At the HSE06 hybrid DFT level, Ca3Co2O6 [R-3c] shows a calculated Eg (direct) of 2.43 eV. When Ca3Co2O6 (R-3c) is measured, the band gap is 1.55 eV (film, 100 nm, optical absorption).
At the HSE06 hybrid DFT level, Ca4Nb2O9 [P-3c1] shows a calculated Eg (direct) of 5.60 eV.
At the HSE06 hybrid DFT level, Cd3Na14O20Sb4 [P-1] shows a calculated Eg (direct) of 3.30 eV.
At the HSE06 hybrid DFT level, Cl5Tl2U [Pnma] shows a calculated Eg (direct) of 2.53 eV and a calculated band gap with SOC of 2.20 eV.
At the r2SCAN meta-GGA level, CsCu2PaSe4 [C2/m] shows a calculated Eg (direct) of 0.88 eV.
At the r2SCANh level, GePtRb2Te4 [I4/mcm] shows a calculated Eg (direct) of 1.78 eV, a calculated band gap with SOC of 1.79 eV, a calculated density of 5.63 g/cm3 and a ΔE vs. competing phases of 44 meV per atom.
At the HSE06 hybrid DFT level, GeS2 [P4_2/nmc] shows a calculated Eg (direct) of 2.52 eV and a calculated band gap with SOC of 2.51 eV. As measured, GeS2 (phase not stated) has a band gap of 3.4 eV.
At the HSE06 hybrid DFT level, Ga2GeMgP4 [I-42m] shows a calculated Eg (direct) of 2.22 eV and a calculated band gap with SOC of 2.19 eV.